Calculated properties

crystal & space group & case & theory & remark & calculated E$_{g}$ [eV] & expt. \\
\hline
CoNi$_{7}$ & Cmmm & - & DFT (PBEsol) & doubtful: it relaxed to a cell whose proportions differ from the given one's by over 8% & 0.00 & - \\
VWRhAg & Pmmm & - & r2SCAN meta-GGA & - & 0.00 & - \\
KRbTl$_{2}$O$_{2}$ & Cm & -2.4% equibiaxial strain in (010), other strain components zero & HSE06 hybrid DFT & - & 1.92 & - \\
Zn5S2Se3 & Imm2 & - & r2SCAN meta-GGA & - & 2.09 & ZnS0.4Se0.6 (alloy, F-43m): band gap = 2.83 eV (film, optical transmittance) \\
VNbSiGe & Pmm2 & - & AM05 & - & 0.00 & - \\
Hg$_{2}$Zn$_{2}$TeS$_{3}$ & Cm & - & r2SCAN meta-GGA & - & 0.00 & - \\
YAgSn$_{2}$S$_{4}$ & P2/m & ε = +2% along [001], all other strain components zero & DD-r²SCANH & - & 1.32 & - \\
ScAgSe$_{2}$ & P$\bar{4}$2$_{1}$m & - & HSE06 hybrid DFT & - & 1.41 & - \\
Nb$_{5}$MoSn$_{2}$ & P$\bar{4}$m2 & - & HISS+SOC & - & 0.00 & - \\
Au2InGaO4 & Pmma & - & HSE06 hybrid DFT & - & 0.91 & - \\
YScSi$_{2}$O$_{7}$ & C2 & - & GLLB-SC & - & 8.45 & - \\
V$_{4}$C$_{3}$ & Cmmm & - & r²SCAN+rVV10 & - & 0.00 & - \\
Zr$_{4}$PdAu & P4/mmm & - & LDA (VWN)+SOC & - & 0.00 & - \\
Ti$_{3}$WN$_{2}$ & Imma & - & HSE12+SOC & - & 0.00 & - \\
K$_{2}$AlH$_{5}$ & P4/mmm & - & evGW@r²SCAN & - & 5.69 & - \\
aluminium niobate & F$\bar{4}$3m & - & HSE06 hybrid DFT & - & 6.62 & - \\
alpha-cristobalite silicon dioxide & P4$_{1}$2$_{1}$2 & - & GW (G0W0 from HSE06) & - & 9.17 & SiO2 (quartz, P3121): band gap = 9.0 eV (approximate) \\
LaBi2O4I & P4/mmm & - & WC & - & 1.12 & - \\
AgLaCu & P4/nmm & on the lattice of MgLaCu & HSE06 hybrid DFT & - & 0.00 & - \\
SrMgAg & P4/nmm & fixed SrMgZn cell & HSE06 hybrid DFT & - & 0.00 & - \\
Mg$_{3}$GeO & Pm$\bar{3}$m & - & SOGGA & - & 0.00 & - \\
CsRbH$_{2}$Br$_{4}$ & I422 & fixed CsRbH$_{2}$Cl$_{4}$ cell & GW (G0W0 from r²SCAN) & - & 7.05 & - \\
Co$_{3}$IrGe$_{4}$ & Pm & - & r2SCAN meta-GGA & - & 0.00 & - \\
Sc2GaN3 & I4/mmm & +2% biaxial strain in the (001) plane, other dimensions held & HSE06 hybrid DFT & - & 1.56 & - \\